[PET-MAD-S 1.6 (machine-learned potential)] Li2CuAlN2 in Pmn21 (remark: without LO-TO splitting): ω_max(Γ) = 778 cm⁻¹
[r2SCAN] tetragonal RuCoAl2 in P4/mmm, -2.4% equibiaxial strain in (001), other strain components zero (remark: without LO-TO splitting): ω_max(Γ) = 416 cm⁻¹
[MACE-MPA-0 (machine-learned potential)] cubic AuAgZn2 in Fm-3m (remark: without LO-TO splitting): ω_max(Γ) = 135 cm⁻¹
[PBEsol] orthorhombic Ge3SiO8 in Cmmm (remark: without LO-TO splitting): ω_max(Γ) = 845 cm⁻¹
[PET-OMat-S (machine-learned potential)] orthorhombic TiNbAl6 in Cmmm (remark: without LO-TO splitting): ω_max(Γ) = 373 cm⁻¹
[PET-MAD-S 1.6 (machine-learned potential)] hexagonal Ru3Rh in P-6m2, -1.5% (0001) biaxial strain (remark: without LO-TO splitting): ω_max(Γ) = 240 cm⁻¹
[SevenNet-l3i5 (machine-learned potential)] trigonal EuSiCO in P3m1 (remark: without LO-TO splitting): ω_max(Γ) = 1000 cm⁻¹
[CHGNet 0.3.0 (machine-learned potential)] rhombohedral La2FeScO6 in R-3 (remark: without LO-TO splitting): ω_max(Γ) = 709 cm⁻¹
[GFN1-xTB (tight binding)] trigonal PbSi3C4 in P3m1, +0.75% [11-20] uniaxial strain (remark: without LO-TO splitting): ω_max(Γ) = 855 cm⁻¹
[PBEsol] cubic sodium hexafluoroarsenate in Fm-3m (remark: without LO-TO splitting): ω_max(Γ) = 676 cm⁻¹
[GFN1-xTB (tight binding)] orthorhombic WMo3S8 in Pmm2 (remark: doubtful: it relaxed to a cell whose proportions differ from the given one's by over 8%; without LO-TO splitting): ω_max(Γ) = 428 cm⁻¹
[PBEsol] trigonal NiAl2 in P-3m1 (remark: without LO-TO splitting): ω_max(Γ) = 361 cm⁻¹
[PET-MAD-S 1.6 (machine-learned potential)] tetragonal BaTiO3 in P4mm (remark: without LO-TO splitting): ω_max(Γ) = 526 cm⁻¹ [measured: highest zone-centre phonon 520 cm⁻¹ (tetragonal perovskite, powder, 300 K, Raman spectroscopy)]
[PBE] ZrGeO4 in P21 (remark: without LO-TO splitting): ω_max(Γ) = 732 cm⁻¹ [measured: ZrGeO4 (I41/a): highest zone-centre phonon 802 cm⁻¹ (powder, Raman spectroscopy)]
[PBEsol] Na3Hg in Fm-3m, at 4.5 GPa (remark: without LO-TO splitting): ω_max(Γ) = 183 cm⁻¹
[PET-MAD-S 1.6+D3(BJ) (machine-learned potential)] trigonal Hf2SnO6 in P-3m1 (remark: without LO-TO splitting): ω_max(Γ) = 598 cm⁻¹
[PET-OMAD-S+D3(BJ) (machine-learned potential)] wurtzite indium(III) antimonide (remark: without LO-TO splitting): ω_max(Γ) = 183 cm⁻¹ [measured: InSb (zinc blende, F-43m): highest zone-centre phonon 180 cm⁻¹ (Raman spectroscopy)]
[PET-OMat-S (machine-learned potential)] tetragonal Ca2MnCoO6 in P4/mmm (remark: without LO-TO splitting): ω_max(Γ) = 560 cm⁻¹
[PBE+D3(BJ)] CuGaO2 in P4mm (remark: without LO-TO splitting): ω_max(Γ) = 518 cm⁻¹ [measured: CuGaO2 (rhombohedral delafossite, R-3m): highest zone-centre phonon 729 cm⁻¹ (Raman spectroscopy)]
[PET-OMat-S (machine-learned potential)] HfTiN2 in P4/mmm (remark: without LO-TO splitting): ω_max(Γ) = 533 cm⁻¹
[PBE] cubic Mg4SnSiO8 in F-43m, +3% equibiaxial strain in (001), other strain components zero (remark: without LO-TO splitting): ω_max(Γ) = 701 cm⁻¹
[PET-MAD-S 1.6 (machine-learned potential)] MgCdSe2 in P63mc (remark: without LO-TO splitting): ω_max(Γ) = 323 cm⁻¹
[MACE-MPA-0 (machine-learned potential)] CsKGe2Cl6 in P4/mmm (remark: without LO-TO splitting): ω_max(Γ) = 268 cm⁻¹
[PET-OMat-S (machine-learned potential)] cubic Cd3ZnS4 in P-43m, +0.5% (001) biaxial strain (remark: without LO-TO splitting): ω_max(Γ) = 280 cm⁻¹